Rh; CHGNet 0.3.0 (machine-learned potential); bulk modulus B 227 GPa [measured: bulk modulus = 269 GPa]
FeB-type YNi; DFT-PBE; average volume per atom 19.9 Å^3/atom [measured: volume = 20.34 Å³/atom (diffraction)]
ScVGe4 [F222], -1% biaxial strain in the (010) plane; DFT (LDA); electronic DOS in a window of about ±0.2 eV centered on the Fermi energy 0.440 states/eV per atom
La3Sn [#221]; DFT-PBE; electronic DOS in a window of about ±0.2 eV centered on the Fermi energy 1.372 states/eV per atom; mean magnitude of the group velocity on the Fermi surface 3.102 10⁵ m/s
SrTiO3 [#99]; DFT (LDA) (remark: doubtful); hole eff. mass (directional harmonic avg.) 1.092 m_e
Ti3PtSi4 [#6], (001)-plane biaxial strain: -1.5%; DFT-PBE; average volume per atom 14.9 Å^3/atom
LaMnSi2 [#63], (100)-plane biaxial strain: -2%; DFT-PBEsol; calculated bandgap energy 0.00 eV
Li2TaSbO6 [#148]; AM05; average volume per atom 10.8 Å^3/atom